First-principles data

tetragonal PbVO₄ (#141) by DFT-r2SCAN => ΔE_f -1.87 eV per atom
orthorhombic CuNbO₂F₂ (#63) by DFT-r2SCAN => ΔE_f -2.45 eV per atom
tetragonal CaHg₂F₄ (#139) by DFT-r2SCAN => ΔE_f -2.35 eV per atom
tetragonal LaPO₄ (#88) by DFT-r2SCAN => ΔE_f -3.24 eV per atom; vs measured: LaPO4 (P21/c): formation enthalpy = -1994 kJ/mol, or -3.445 eV/atom (powder, 298 K, oxide melt solution calorimetry)
rhombohedral Mg₉Se₈Br₂ (#166) by r²SCAN+rVV10 => ΔE_f -1.51 eV per atom
monoclinic Bi₂ICl (#12) by r²SCAN+D3 => ΔE_f -0.54 eV per atom
trigonal BaMg₂RhH₈ (#164) by r²SCAN+rVV10 => ΔE_f -0.45 eV per atom
tetragonal LiTi₂Al₅ (#123) by DFT-PBE => ΔE_f -0.35 eV per atom
tetragonal HoBeSiH (#129) by DFT-r2SCAN => ΔE_f -0.58 eV per atom
CsBiTe4 (P4/nbm) by r²SCAN+rVV10 => ΔE_f -0.45 eV per atom
rhombohedral Li₃BiSeBr₄ (#160) by r²SCAN+D4 => ΔE_f -1.34 eV per atom
monoclinic Si₃P₂ (#12) by DFT-r2SCAN => ΔE_f -0.08 eV per atom
tetragonal Ta₂Fe₄ZnGe (#123) by r²SCAN+rVV10 => ΔE_f -0.06 eV per atom
LuBi2O4I (P4/mmm) by r²SCAN+rVV10 => ΔE_f -2.12 eV per atom
hexagonal Ba₂MgGa₃ (#191) by DFT-r2SCAN => ΔE_f -0.40 eV per atom
monoclinic K₃Be₄(P₃O₁₀)(PO₄)₂ (#5) by r²SCAN+rVV10 => ΔE_f -2.66 eV per atom
Ti3NH4 (R-3m) by DFT-r2SCAN => ΔE_f -0.92 eV per atom
monoclinic Y₅Ga₃ (#12) by DFT-r2SCAN => ΔE_f -0.60 eV per atom
cubic ZrRuBi (#216) by DFT-r2SCAN => ΔE_f -0.36 eV per atom
orthorhombic ScMo₂C₃ (#71) by DFT-r2SCAN => ΔE_f -0.26 eV per atom
Hg(IO3)2 (P3) by DFT-PBEsol => ΔE_f -0.36 eV per atom
tetragonal La₃Pt₄Ge₁₆ (#139) by DFT-r2SCAN => ΔE_f -0.46 eV per atom
Na2HgF4 (Fd-3m) by DFT-r2SCAN => ΔE_f -2.34 eV per atom
trigonal KAgZnS₂ (#156) by DFT-r2SCAN => ΔE_f -0.79 eV per atom